DFT results

| formula | space group | system | method | calculated bandgap energy [eV] | measured |
|---|---|---|---|---|---|
| NiAs-type TiTe | - | at 3 GPa | r²SCAN+D3(BJ)-ATM | 0.00 | - |
| NiPd4In intermetallic | Cmmm | at 6 GPa | hybrid DFT (HSE06) | 0.00 | - |
| KAg2AsCl6 | R-3 | - | hybrid DFT (HSE06) | 4.20 | - |
| cesium lithium hafnium sulfide (Cs2Li2HfS4) | C222 | - | evGW@r²SCAN | 5.59 | - |
| KBe2BO3F2 | R32 | C2 before optimization | hybrid DFT (HSE06) | 8.19 | optical gap = 8.43 eV (UV absorption edge) |
| yttrium indium iodide (YInI) | P-3m1 | - | HSE06+D3(BJ) | 0.00 | - |
| BaSrZrTaO6 | P4/nmm | [001]–[110] shear strain: +1.5% | DFT-PBEsol | 0.00 | - |
| cesium rubidium copper antimonide (Cs4RbCuSb2) | R-3m | +1% strain applied along the [1-100] axis | DFT (LDA) | 0.29 | - |
| barium platinum germanide (BaPtGe2) | R-3m | - | hybrid DFT (HSE06) | 0.00 | - |
| TiNi4Al5 intermetallic | P4/mmm | - | DFT (LDA) | 0.00 | - |
| barium strontium titanium oxide (Ba2SrTi3O9) | Cm | [001]–[100] shear strain: +4.5% | optB88-vdW | 2.13 | - |
| PbMgSSe | R3m | at 2 GPa | DFT (LDA) | 0.15 | - |
| zirconium nitride (ZrN) | P-62m | at the lattice parameters of ZrO | HSE12s | 0.00 | unstrained ZrN (Fm-3m): band gap = 0 eV (a metal, no gap) |
| zirconium iron silicide (ZrFeSi) | P4/nmm | - | r²SCAN+rVV10 | 0.00 | - |
| Sc8SnSi3N2 | Amm2 | - | HISS | 0.00 | - |
| Ga4Al3PAs6 | R3m | - | r²SCAN-L | 1.22 | - |